C [R-3] was studied in GGA-PBEsol, where its a-axis lattice constant equals 6.323 Å, its cell parameter along the c axis equals 3.848 Å, its mass density equals 3.593 g/cm³, its nearest-neighbor distance averaged over all atoms equals 1.496 Å and its minimum distance from C to any other atom equals 1.481 Å. Experimentally, C (hexagonal (graphite), P63/mmc) has a density of 2.25 g/cm³.
Within r2SCAN+D3(BJ), HgZnSeTe [Pmm2] (remark: doubtful: it includes the strain energy of another functional's geometry) is found to have an enthalpy of formation of -0.19 eV atom⁻¹.
Within PBE+D3(BJ), V2WMoS8 [Pmm2] (+0.8% equibiaxial strain in (010)) is found to have a distance from vanadium to the furthest atom in its first coordination sphere of 2.369 Å.
BaYAs [I4/mmm] (+1% biaxial strain in the (110) plane) was studied in AM05, where its density of states within about 0.2 eV of the Fermi energy equals 0.995 states/eV per atom, its energy relative to the unstrained structure equals 2.523 meV per atom and its mean in-plane normal stress in the tension-positive convention equals 1.359 GPa.
GaAl3O6 [R3] was studied in DFT-LDA (remark: without LO-TO splitting), where its highest-frequency Γ mode without LO–TO splitting equals 736 cm^-1.
Within MACE-MPA-0 (machine-learned potential), Ti3Co3Ge2Si [P-6] (+1.5% equibiaxial strain in (10-10)) is found to have an atomic volume of 13.7 Å³/atom.
Within SevenNet-0 (machine-learned potential), MnFeAlSb [P21] is found to have an isotropic shear modulus μ (Hill approximation) of 37.10 GPa and a VRH Young's modulus of 99.16 GPa.
Within LAK, Zn2SSe [P-4m2] (+0.75% equibiaxial strain in (001)) (remark: doubtful: the cell isn't fully relaxed) is found to have an atomic volume of 22.1 Å³/atom.
Within DFT-LDA, a free-standing 2D crystal of HfTaSn2S8 (strained +0.75% along both in-plane axes) is found to have a density of states within about 0.2 eV of the Fermi energy of 0.143 states/eV per atom, an energy relative to the unstrained structure of 1.226 meV per atom and a mean in-plane 2D stress (positive = tensile) of 0.665 N/m.
Within PET-OMat-S (machine-learned potential), wurtzite AlSb [P63mc] (-1% biaxial strain in the (10-10) plane) is found to have an atomic volume of 29.8 Å³/atom. As measured, unstrained AlSb (F-43m) has a volume of 28.86 Å³/atom (diffraction).
Within GGA-PBEsol, Cs2AuScCl6 [P-3m1] is found to have a mass density of 4.207 g/cm³, a nearest-neighbor distance averaged over all atoms of 2.740 Å, an a-axis lattice constant of 7.230 Å, a cell parameter along the c axis of 6.282 Å and an average distance from the Au site to its 6 nearest neighbors of 2.703 Å.
Within PBE+U, CrHfF7 [P21] is found to have an a-axis lattice constant of 5.453 Å, a b of 5.353 Å, a cell parameter along the c axis of 9.205 Å and a β angle of the conventional unit cell of 97.40 deg.
Within DFT-LDA, tetragonal barium titanium oxide is found to have a direction-averaged optical dielectric constant of 5.895, an isotropically averaged refractive index n(λ → ∞) of 2.428 and a birefringence (ne − no) of -0.222. Experimentally, it has an electronic permittivity of 5.3 (tetragonal perovskite, single crystal, ellipsometry), a refractive index of 2.4 (average) and a size of the birefringence of 0.064 (single crystal, at 600 nm).
CdHg4Te5 [I-4m2] was studied in RPBE (remark: doubtful: it includes the strain energy of another functional's geometry), where its enthalpy of formation equals -0.14 eV atom⁻¹.
Within GGA-PBEsol, Au2P3 [C2/m] (uniaxial strain ε = -0.8% along [010]) is found to have an energy relative to the unstrained structure of 0.421 meV per atom and a σ (uniaxial, tension positive) of -0.875 GPa.
RbKBrI [P4/mmm] (+2.4% equibiaxial strain in (001)) was studied in r²SCAN, where its calculated band gap equals 4.42 eV.
Within LDA (VWN), AgCuNiSn [F-43m] is found to have a density of states within about 0.2 eV of the Fermi energy of 0.458 states/eV per atom and a ⟨vF⟩ of 7.106 10⁵ m/s.
Within DFT-LDA, elemental selenium [P3121] (uniaxial strain ε = -2% along [11-20]) is found to have an energy relative to the unstrained structure of 1.145 meV per atom and a σ (uniaxial, tension positive) of -0.759 GPa.
hafnium(IV) silicate [Cmmm] was studied in HSE, where its calculated lowest direct bandgap equals 3.562 eV.
h-boron nitride [P63/mmc] (uniaxial strain ε = -1% along [11-20]) was studied in HSE06@PBE, where its calculated lowest direct bandgap equals 4.896 eV. Experimentally, BN (hexagonal (layered), P63/mmc) has a smallest direct gap of 6.42 eV (film, 300 K, photocurrent excitation spectroscopy).
InGaSb2 [P3m1] (uniaxial strain ε = -1% along [11-20]) was studied in PBE+D3, where its atomic volume equals 32.7 Å³/atom.
Within PET-OMat-S (machine-learned potential), RuNi2Si6 [P-3m1] is found to have an isotropic shear modulus μ (Hill approximation) of 31.47 GPa, a VRH Young's modulus of 88.33 GPa, an elastic constant C11 of 187.6 GPa, an elastic constant C12 of 130.6 GPa, an elastic constant C13 of 126.1 GPa and an elastic constant C33 of 233.2 GPa.
Within DFT-LDA, B3 magnesium selenide is found to have a ΔE (vs. P63mc phase) of -0.31 meV per atom.
Within GGA-PBE, CoVO4 [Cmmm] is found to have a density of states within about 0.2 eV of the Fermi energy of 0.463 states/eV per atom.
Within GGA-PBE, BaCaZr2O6 [P4/mmm] (remark: doubtful: it includes the strain energy of another functional's geometry) is found to have an enthalpy of formation of -3.19 eV atom⁻¹.
Au8O3S [P-42m] was studied in PET-OMat-S (machine-learned potential), where its atomic volume equals 19.6 Å³/atom.
CdMnTe2 [Cm] (+1.5% biaxial strain in the (001) plane, other dimensions held) was studied in mBJ, where its highest spin moment of any atom equals 4.350 μB.
Within GGA-PBEsol, MoSi2-type Au2Al [I4/mmm] (uniaxial strain ε = -1% along [001]) (remark: without LO-TO splitting) is found to have a highest-frequency Γ mode without LO–TO splitting of 197 cm^-1.
HInO2 [Pmn21] (-3.6% biaxial strain in the (001) plane, other dimensions held) was studied in PBE0@PBE, where its calculated lowest direct bandgap equals 4.415 eV. As measured, HInO2 (Pmn21) has an optical gap of 3.7 eV (at an unstated temperature, by diffuse reflectance, on a powder).
Within GGA-PBEsol, TaMo2CN2 [Cm] (-0.8% equibiaxial strain in (100)) is found to have a distance from carbon to the furthest atom in its first coordination sphere of 2.205 Å and an out-of-plane strain ε⊥ for the (100) orientation of 0.451 %.
Within PET-OMAD-S (machine-learned potential), Ga7PAs5Sb [R3m] is found to have a lowest optical-branch frequency at the BZ center (negative for an imaginary mode) of 31.38 cm^-1.
Within GGA-PBE, Sc2InBi3 [P-6m2] is found to have a mass density of 7.739 g/cm³, a nearest-neighbor distance averaged over all atoms of 3.049 Å, an a-axis lattice constant of 4.490 Å, a cell parameter along the c axis of 10.22 Å and an average distance from the In site to its 8 nearest neighbors of 3.255 Å.